r2SCAN+D3(BJ) run on C₁₄H₁₆Cl₂N₂O₆ (space group P1̄, no. 2) finished: lattice constant a = 4.941 Å, lattice constant c = 11.75 Å, density = 1.673 g/cm³, mean distance to the nearest neighbour = 1.161 Å, shortest distance from H to its first shell of neighbours = 1.019 Å, longest distance from H to its first shell of neighbours = 1.093 Å; vs lab value: a = 4.966, b = 7.477, c = 11.845 Å (single crystal, 180 K, single-crystal X-ray diffraction, on the paper's own axes)
DFT-r2SCAN run on Pt₂AuSn₄ (space group R3̄m, no. 166) finished: lattice constant a = 4.401 Å, lattice constant c = 27.67 Å, density = 11.40 g/cm³, mean distance to the nearest neighbour = 2.753 Å